First-principles data

* orthorhombic Zn2Al (Cmmm, No. 65), using the Ag2Al cell parameters: HSE06 density of states N(E) averaged over approximately E_F ± 0.2 eV 0.281 states/eV per atom
* Sr2V2O7 (C2/m), on the lattice of Ba2V2O7: GGA-PBEsol calculated minimum direct energy gap 3.364 eV [experiment: unstrained Sr2V2O7 (P-1): band gap = 2.97 eV (powder, UV-visible absorption edge)]
* orthorhombic Mo2RhAl (Pmmm, No. 47): GGA-PBEsol formation energy per atom -0.24 eV/atom
* rhombohedral GdY3Ir6Ga2 (R3m, No. 160): GGA-PBEsol density 13.55 g/cm³, mean nearest-neighbour distance 2.689 Å, length of lattice vector a 5.503 Å, unit-cell edge length c 24.06 Å, mean Y–neighbor distance (16 nearest neighbors) 3.148 Å, mean Gd–neighbor distance (16 nearest neighbors) 3.149 Å
* tetragonal Pt3Ni2Au (P4/mmm, No. 123), 10 GPa: AM05 density of states N(E) averaged over approximately E_F ± 0.2 eV 1.294 states/eV per atom, near-E_F spin polarization -29.21 %, max. atomic spin moment m_s 0.623 μB
* orthorhombic CaLaIn4 (Imm2, No. 44), -3% uniaxial deformation along [100], cell otherwise fixed: BEEF-vdW density of states N(E) averaged over approximately E_F ± 0.2 eV 0.565 states/eV per atom, total energy per atom referenced to zero strain 6.917 meV/atom, uniaxial stress (+ tensile, − compressive) -2.588 GPa
* tetragonal Cu2HgSiSe4 (I-42m, No. 121): HSE06 calculated band-gap energy 1.00 eV
* Hg6S2Te3Se (Cm): PET-MAD-S 1.6 (machine-learned potential) cell volume per atom 31.3 Å3/atom
* trigonal Zr3Ti2NbN6 (P3m1, No. 156): LDA density of states N(E) averaged over approximately E_F ± 0.4 eV 0.392 states/eV per atom
* orthorhombic Mn2FeNi (Pmm2, No. 25), 4 GPa: SG4 (remark: without LO-TO splitting) highest Γ-point phonon frequency 346 cm⁻¹
* Pt5Tl (Cmmm): LDA (remark: doubtful: it includes the strain energy of another functional's geometry) formation energy per atom 0.01 eV/atom
* rhombohedral GeBi2Te4 (R-3m, No. 166), +0.75% [1-100] uniaxial strain: HSE06 calculated minimum direct energy gap 1.026 eV [experiment: unstrained GeBi2Te4 (R-3m): optical gap = 0.23 eV (298 K)]